DFT results

1. HfO2 in Pca21, -1.5% uniaxial strain along [001]: HSE06+BSE binding energy of the lowest zero-momentum exciton 0.569 eV, energy of the lowest optically active exciton 5.810 eV, n$_{BSE}$(589 nm) 2.247 [measured: unstrained HfO2 (phase not stated): refractive index = 2.08 (at 600 nm, 298 K)]
2. XeC$_2$O$_4$F$_2$ in C2/m, at a pressure of 1.5 GPa: HSE06+BSE binding energy of the lowest zero-momentum exciton 3.655 eV
3. C8H10N2 in P21/c, at 8 GPa: G0W0+BSE binding energy of the lowest zero-momentum exciton 1.405 eV, energy of the lowest optically active exciton 6.648 eV, n$_{BSE}$(589 nm) 1.781
4. SrHOF in P6$_3$mc: HSE06+BSE binding energy of the lowest zero-momentum exciton 1.215 eV, energy of the lowest optically active exciton 5.390 eV, n$_{BSE}$(589 nm) 1.655
5. beta-cristobalite SiO$_2$ in I$\bar{4}$2d: HSE06+BSE binding energy of the lowest zero-momentum exciton 1.322 eV, n$_{BSE}$(589 nm) 1.521 [measured: SiO2 (quartz, P3121): refractive index = 1.553 (at 589.3 nm, 293 K); SiO2 (α-quartz, P3121): exciton binding energy = 0.6 eV (single crystal, approximate, absorption edge minus first exciton peak)]
6. Ba$_3$Sn$_2$GeF$_{18}$ in R32: G0W0+BSE binding energy of the lowest zero-momentum exciton 2.685 eV, energy of the lowest optically active exciton 8.013 eV, E$_{onset}$ (α = 10 μm⁻¹) 7.847 eV, reflectance (589 nm) 3.078 %, refractive index at a wavelength of 589 nm 1.425, refractive index at a wavelength of 193 nm 1.528
7. RbScGaF7 in Amm2, +2.4% uniaxial strain along [001], other dimensions held: HSE06+BSE binding energy of the lowest zero-momentum exciton 1.498 eV, energy of the lowest optically active exciton 5.908 eV, n$_{BSE}$(589 nm) 1.593
8. K$_2$AlH$_5$ in P4/mmm: HSE06+BSE binding energy of the lowest zero-momentum exciton 0.858 eV, n$_{BSE}$(589 nm) 1.932
9. BaSnF6 in Fm-3m, No. 225: G0W0+BSE binding energy of the lowest zero-momentum exciton 3.338 eV, energy of the lowest optically active exciton 7.878 eV, n$_{BSE}$(589 nm) 1.354
10. hafnon (HfSiO$_4$), under uniaxial strain of +1% in the [001] direction, other dimensions fixed: HSE06+BSE binding energy of the lowest zero-momentum exciton 1.005 eV, energy of the lowest optically active exciton 6.572 eV, n$_{BSE}$(589 nm) 2.022
11. Fr$_2$AsOF$_5$ in I4mm, at a pressure of 4.5 GPa: HSE06+BSE binding energy of the lowest zero-momentum exciton 2.259 eV, energy of the lowest optically active exciton 3.109 eV, n$_{BSE}$(589 nm) 1.647
12. Ag$_2$TaPO$_6$ in C2/m: HSE06+BSE binding energy of the lowest zero-momentum exciton 0.702 eV, n$_{BSE}$(589 nm) 1.937
13. SrB$_2$F$_8$ in P$\bar{3}$m1: HSE06+BSE binding energy of the lowest zero-momentum exciton 1.772 eV, energy of the lowest optically active exciton 8.862 eV, n$_{BSE}$(589 nm) 1.429
14. AuGaSe2 in P42/m: HSE06+BSE binding energy of the lowest zero-momentum exciton 0.694 eV, energy of the lowest optically active exciton 3.250 eV, reflectance (589 nm) 17.80 %, refractive index at a wavelength of 589 nm 2.459
15. ThTeF$_2$ in Pmmn: HSE06+BSE (remark: doubtful) binding energy of the lowest zero-momentum exciton 0.287 eV
16. fcc Ar in Fm-3m, +1.6% biaxial strain in the (111) plane, other dimensions held: HSE06+BSE binding energy of the lowest zero-momentum exciton 2.519 eV, energy of the lowest optically active exciton 7.639 eV, n$_{BSE}$(589 nm) 1.387 [measured: unstrained Ar (solid, Fm-3m): exciton binding energy = 2.08 eV (20 K, n = 1 exciton, including central cell correction, vacuum ultraviolet reflectance), refractive index = 1.291 (at 589 nm, 20 K)]
17. SO$_2$ in Aea2, at a pressure of 2 GPa: G0W0+BSE binding energy of the lowest zero-momentum exciton 3.279 eV, energy of the lowest optically active exciton 3.623 eV, n$_{BSE}$(589 nm) 1.636 [measured: SO2 (Aea2): refractive index = 1.48 (film, at 670 nm, 85 K, two-angle laser interferometry)]
18. 2H delafossite YCuO$_2$, +2.4% equibiaxial strain in (10$\bar{1}$0), other strain components zero: G0W0+BSE binding energy of the lowest zero-momentum exciton 1.071 eV, n$_{BSE}$(589 nm) 2.198
19. SrSnZr$_2$O$_6$ in R3, at a pressure of 16 GPa: HSE06+BSE binding energy of the lowest zero-momentum exciton 0.425 eV, energy of the lowest optically active exciton 3.350 eV, n$_{BSE}$(589 nm) 2.432
20. SbTlF$_6$ in R$\bar{3}$: HSE06+BSE binding energy of the lowest zero-momentum exciton 2.077 eV, energy of the lowest optically active exciton 3.951 eV, n$_{BSE}$(589 nm) 1.704
21. Ca$_2$MoSeO$_8$ in I$\bar{4}$, [110]–[001] shear strain: +1.8%: HSE06+BSE binding energy of the lowest zero-momentum exciton 2.031 eV, energy of the lowest optically active exciton 4.373 eV, n$_{BSE}$(589 nm) 1.978
22. C$_{14}$H$_{24}$Si$_2$ in C2/m: HSE06+BSE binding energy of the lowest zero-momentum exciton 2.516 eV, n$_{BSE}$(589 nm) 1.745
23. ScInPbCl$_6$ in P312: HSE06+BSE binding energy of the lowest zero-momentum exciton 0.772 eV, energy of the lowest optically active exciton 3.631 eV, n$_{BSE}$(589 nm) 2.200
24. GeCl$_3$ in R$\bar{3}$, at a pressure of 1 GPa: G0W0+BSE binding energy of the lowest zero-momentum exciton 1.317 eV, energy of the lowest optically active exciton 5.615 eV, E$_{onset}$ (α = 10 μm⁻¹) 5.450 eV, reflectance (589 nm) 7.413 %, refractive index at a wavelength of 589 nm 1.748
25. C$_8$H$_{26}$Al$_2$N$_4$ in P$\bar{1}$: G0W0+BSE binding energy of the lowest zero-momentum exciton 1.224 eV, energy of the lowest optically active exciton 5.098 eV, n$_{BSE}$(589 nm) 1.664
26. CaO, ε$_{biax}$ = -3.6% in the (110) plane: HSE06+BSE binding energy of the lowest zero-momentum exciton 0.440 eV, energy of the lowest optically active exciton 5.040 eV, n$_{BSE}$(589 nm) 2.011 [measured: unstrained CaO (Fm-3m): refractive index = 1.837 (single crystal, at 589 nm, 298 K)]
27. CSe$_2$ in P4$_2$/mnm: G0W0+BSE binding energy of the lowest zero-momentum exciton 1.467 eV, energy of the lowest optically active exciton 3.048 eV, n$_{BSE}$(589 nm) 2.134
28. AlAsO$_4$ in Cmcm: HSE06+BSE binding energy of the lowest zero-momentum exciton 0.788 eV, n$_{BSE}$(589 nm) 1.818 [measured: AlAsO4 (trigonal, P3121): refractive index = 1.596 (at 589.6 nm)]
29. Lu$_2$NbVO$_8$ in C2: HSE06+BSE (remark: doubtful) binding energy of the lowest zero-momentum exciton 0.769 eV
30. Ag$_2$ZnF$_4$ in I4/mmm: G0W0+BSE binding energy of the lowest zero-momentum exciton 1.017 eV, energy of the lowest optically active exciton 3.867 eV, n$_{BSE}$(589 nm) 1.656
31. Cs2ThBr6 in Fm-3m, using the Cs2ThI6 cell parameters: HSE06+BSE (remark: doubtful) binding energy of the lowest zero-momentum exciton 2.152 eV, energy of the lowest optically active exciton 3.539 eV, n$_{BSE}$(589 nm) 1.798
32. calcite-type AlBO$_3$ in R$\bar{3}$c: HSE06+BSE binding energy of the lowest zero-momentum exciton 1.382 eV, reflectance (589 nm) 7.795 %, refractive index at a wavelength of 589 nm 1.775